| crystal | symmetry | case | method | remark | result | lab value |
|---|---|---|---|---|---|---|
| K5CsAs2 | P3m1 | on the lattice of CsK5P2 | PBEsol | - | K0 18 GPa | - |
| ZrHf4N4 | I4/m | - | TM | - | calculated bandgap 0.00 eV | - |
| SnS2 | Fd-3m | at 1 GPa | PBEsol | - | mh* (harmonic average over directions) 0.761 m₀ | - |
| epsilon-Ag3Sn | Pmmn | - | r2SCAN+D3(BJ)-ATM | - | mean atomic volume 18.5 A^3/atom | volume 18.49 Å³/atom (diffraction) |
| Y3ScGeBiS2 | Pm | - | LDA | - | density of states N(E) averaged over approximately EF ± 0.2 eV 0.308 states/eV per atom | - |
| Y2MgTe4 | R-3m | - | PET-MAD-S 1.6+D3(BJ) (machine-learned potential) | - | wavenumber of the lowest-lying optical phonon at the Brillouin zone centre (negative if imaginary) 32.29 cm^-1 | - |
| BiSbTe3 | - | sheet | r2SCAN+rVV10 | - | ionization potential 5.28 eV | - |
| Li2CsI3 | P-4m2 | - | HSE06 | - | ρ_calc 3.812 g cm⁻³; mean nearest-neighbour (NN) spacing 2.985 Å; cell length a 4.595 Å; lattice constant c 10.88 Å; first-shell ⟨d⟩ at the I site 2.794 Å | - |
| AgK2F3 | P-3m1 | - | WC | - | heat of formation -2.24 eV per atom | - |
| Sn2ZrS4Se2 | Cm | - | LAK | - | electron effective mass m* 0.79 m₀ | - |
| GaAlNBi | Pmn21 | - | SCAN | - | calculated bandgap 0.00 eV | - |
| CoAlSe3 | Cmc21 | on the lattice of FeCoSe3 | r2SCAN | - | density of states N(E) averaged over approximately EF ± 0.2 eV 0.277 states/eV per atom | - |
| Pt2HfS2Se4 | P3m1 | at 1.5 GPa | HSE06+D3 | - | calculated bandgap 0.38 eV | - |
| Ti4CrN4 | I4/m | - | LDA | - | net spin moment 0.04 μB per atom | - |
| CH7P7O4 | Pc | +2% biaxial strain in the (100) plane | HISS | - | electron effective mass m* 2.35 m₀ | - |
| SnCd2Se3S | Cm | +2.4% uniaxial strain along [001] | PET-MAD-S 1.6 (machine-learned potential) | - | mean atomic volume 29.3 A^3/atom | - |
| face-centered cubic Rn | - | - | MGGAC | - | electron effective mass m* 0.34 m₀ | - |
| C4H10N2O4 | P212121 | -1.5% biaxial strain in the (001) plane | r2SCAN+D3(BJ) | - | mh* (harmonic average over directions) 4.068 m₀ | - |
| AlNbO4 | P21212 | -1% biaxial strain in the (100) plane | LDA | - | calculated smallest valence-to-conduction band gap at the same k-point 2.521 eV | - |
| In2Ge2O7 | C2/m | at 9 GPa | evGW0@r2SCAN | - | calculated smallest valence-to-conduction band gap at the same k-point 4.826 eV | In2Ge2O7 (C2/m) at ambient pressure: band gap 4.43 eV |
| Cu4Ni2PtCo | I4mm | - | PBEsol | without LO-TO splitting | highest optical phonon frequency at Γ 274 cm^-1 | - |
| Cu6Co | C2/m | - | MACE-MPA-0 (machine-learned potential) | - | mean atomic volume 11.9 A^3/atom | - |
| Al4B2N4AsP | Cm | - | PET-OMat-S (machine-learned potential) | - | mean atomic volume 11.6 A^3/atom | - |
| PtTi2Zr | Ama2 | - | HSE06 | - | mean atomic volume 17.2 A^3/atom | - |
| Ti3HfN2 | P4mm | +2.25% uniaxial strain along [001] | r2SCAN | - | cell length a 3.108 Å; lattice constant c 8.180 Å; ρ_calc 7.358 g cm⁻³; mean nearest-neighbour (NN) spacing 2.121 Å; d_min(Ti–first shell) 2.037 Å; distance from titanium to the furthest atom in its first coordination sphere 2.200 Å | - |
| MgMnCu4Zn2 | P4/mmm | - | PBEsol | - | density of states N(E) averaged over approximately EF ± 0.4 eV 0.364 states/eV per atom; maximum spin magnetic moment on a single atom 3.390 μB | - |
| Al6GaBN8 | P3m1 | - | PBEsol | - | wavenumber of the lowest-lying optical phonon at the Brillouin zone centre (negative if imaginary) 82.38 cm^-1; average high-frequency dielectric constant 4.818; directionally averaged long-wavelength refractive index 2.195; linear birefringence (e-ray index minus o-ray index) 0.007 | - |
| Cs4MoS4 | P-43m | on the lattice of Rb4MoS4 | PBEsol | - | net spin moment 0.22 μB per atom | - |
| GeClF3 | Cmc21 | at 3 GPa | HSE06+D3 | - | cell length a 6.982 Å; b 9.963 Å; lattice constant c 4.657 Å; ρ_calc 3.384 g cm⁻³; mean nearest-neighbour (NN) spacing 1.768 Å | - |
| C2P2O6Te2 | C2/c | at 6 GPa | HSE06+D3 | - | calculated smallest valence-to-conduction band gap at the same k-point 2.637 eV; mh* (harmonic average over directions) 0.435 m₀ | - |
| SnMoS2Se2 | Pm | at 4 GPa | r2SCAN+rVV10 | - | mean atomic volume 20.8 A^3/atom | - |
| Ni2Pd3PtSi3 | Amm2 | +1.5% biaxial strain in the (001) plane | PBEsol | - | density of states N(E) averaged over approximately EF ± 0.2 eV 0.247 states/eV per atom; E(ε) − E(0) 3.668 meV/atom; average in-plane stress (σxx + σyy)/2 (tensile > 0) 3.295 GPa | - |